spinel V2MnO4 / PBE+D3 (remark: D3 may have made this false) / spin moment of Mn 3.63 μB / spin moment of V 1.30 μB; vs measured: ordered moment = 4.2 μB (for Mn, roughly, at 5 K, by neutron diffraction, on a powder), ordered moment = 1.3 μB (for V, roughly, at 5 K, by neutron diffraction, on a powder)
rock-salt VO in Fm-3m / PBE / spin moment of V 1.72 μB
cubic TiRu2Si in No. 225 / revPBE / lattice constant a 6.020 Å; vs measured: a = 5.96 Å (L2_1, powder, XRD Rietveld refinement)
rhombohedral FeBiO3 in No. 161 / r2SCAN+rVV10 / computed band gap 1.89 eV
hexagonal Rh3Th7 in No. 186 / MACE-MPA-0 (a learned potential that was trained on PBE), at its own relaxed structure and not DFT's / volume 27.2 Å³/atom; vs measured: volume = 27.40 Å³/atom (diffraction)
Ba2YCu3O7 in Pmmm / r2SCAN0 / formation energy -2.07 eV/atom; vs measured: formation enthalpy = -2660 kJ/mol (solution calorimetry)
h-MnLuO3 in No. 185 / HSEsol / lattice constant a 5.977 Å / lattice constant c 11.277 Å; vs measured: a = 6.042, c = 11.37 Å (diffraction)
orthorhombic NiLa3 in No. 62 / BLYP / lattice constant a 7.325 Å / lattice constant b 10.561 Å / lattice constant c 6.751 Å
rhombohedral Sn2Na3ClF6 in No. 167, structure relaxed at the r²SCAN level / DD-r2SCANH with spin-orbit coupling / computed band gap 5.81 eV; vs measured: optical gap = 3.88 eV (UV-vis-NIR diffuse reflectance edge)
trigonal ZrSeS in No. 156, geometry optimized at the r²SCAN+rVV10 level / evGW0 / computed band gap 1.68 eV; vs measured: ZrSeS (P-3m1): band gap = 1.46 eV (single crystal, n-type, approximate)
YVO4 in I41/amd / r2SCAN / highest phonon at Γ with LO-TO splitting 969 cm⁻¹
cubic Hf3N4 / HSE06+D3 / volume 10.4 Å³/atom; vs measured: volume = 10.75 Å³/atom (diffraction)